Simulation summary

We ran GW (G₀W₀@r²SCAN) on Li2ZnSnS4 (Pc) (start: r²SCAN) and found that its calculated band gap is 3.99 eV. In the lab, it shows a band gap of 2.87 eV (powder, diffuse reflectance).
We ran DFT-r2SCAN on 6H-BaFeO$_{3}$ and found that its density is 6.42 g/cm³, its energy above competing phases is 23 meV/atom, its cohesive energy is 5.28 eV/atom and its states at Fermi level is 0.22 per eV per atom. Measurements on BaFeO3 (perovskite type) find a density of 6.303 g/cm³ (X-ray cell volume).
We ran DFT-r2SCAN on Ti$_{3}$Co$_{4}$Zn (R$\bar{3}$m, #166) and found that its spin polarisation of the current, negative for the minority spin is 99 %, its lowest plasma frequency of any direction is 3.25 eV, its highest plasma frequency of any direction is 3.28 eV, its resistivity times mean free path is 19.7 10⁻¹⁶ Ω m², its resistivity times mean free path, along the best axis is 19.5 10⁻¹⁶ Ω m² and its resistivity times mean free path, along the worst axis is 20.1 10⁻¹⁶ Ω m².
When the AgBTe$_{2}$(101) surface (I$\bar{4}$2d, #122) is calculated with DFT-r2SCAN, the surface energy is 0.31 J/m2.
When Ca2TeSe (R3m) is calculated with Boltzmann equation in r²SCAN+rVV10, the share of the lattice thermal conductivity that is tunnelling between modes at 300 K by the Boltzmann equation in r2SCAN is 2.30 %, the ratio of the best direction's lattice thermal conductivity to the worst's at 300 K by the Boltzmann equation in r2SCAN is 1.67, the lattice thermal conductivity in its worst direction at 300 K by the Boltzmann equation in r2SCAN is 1.66 W/(m K), the mean width of the phonons, as a share of their frequency, at 300 K by the Boltzmann equation in r2SCAN is 2.07 %, the mean lattice thermal conductivity at 300 K by the Boltzmann equation in r2SCAN is 2.40 W/(m K) and the mean lattice thermal conductivity in r2SCAN with dispersion forces at 300 K in grains of 20 nm is 1.38 W/(m K).
When SrNiAl$_{4}$ (Cmcm, #63) is calculated with DFT-r2SCAN, the density is 3.79 g/cm³, the energy above competing phases is 76 meV/atom, the cohesive energy is 3.83 eV/atom and the states at Fermi level is 0.31 per eV per atom.
We ran DFT-r2SCAN on the Sc$_{3}$In$_{5}$O$_{12}$(100) surface (Ia$\bar{3}$d, #230) (remark: perhaps lowered by a distortion) and found that its surface energy is 0.63 J/m2.
When Li$_{6}$NBr$_{3}$ (P2$_{1}$/c, #14) is calculated with DFT-HSE06, the calculated least direct gap is 3.48 eV.